[GGA-PBEsol] In₂O₇Si₂ (C2/m, No. 12): cell volume per atom = 12.1 Å³ per atom [observed: volume = 11.89 Å³/atom (300 K, diffraction)]
[MS2] Al₂BInN₄ (P-42m, No. 111), +1% biaxial strain parallel to (001): cell volume per atom = 10.3 Å³ per atom
[r2SCAN+SOC] Mg6Rh2Pd (P-3m1): cell volume per atom = 16.7 Å³ per atom
[GGA-PBEsol] Cd₅Se₈Sn₃ (R-3m, No. 166), +1.5% biaxial strain parallel to (0001): cell volume per atom = 24.1 Å³ per atom
[r²SCAN] AlCoCuIr (F-43m, No. 216): cell volume per atom = 12.6 Å³ per atom
[LDA] CdHg₂Te₄Zn (P-4m2, No. 115), +2% biaxial strain parallel to (110): cell volume per atom = 32.5 Å³ per atom
[r²SCAN] wurtzite CdS, -0.75% uniaxial strain parallel to [1-100]: cell volume per atom = 25.3 Å³ per atom [observed: unstrained CdS (P63mc): volume = 25.12 Å³/atom (diffraction)]
[LAK] Ba₂FeLaO₆ (Fm-3m, No. 225) (remark: not the ground state): cell volume per atom = 15.3 Å³ per atom